Simulation summary

kappa-alumina
functional: HSE06
calculated least direct gap: 7.04 eV
density: 3.78 g/cm³
energy above competing phases: 24 meV/atom
experiment: density 3.72 g/cm³ (κ); Al2O3 (R-3c): band gap 9.0 eV

C3O3N3Br3 (Fmm2, no. 42)
functional: r²SCAN+D4
calculated least direct gap: 2.86 eV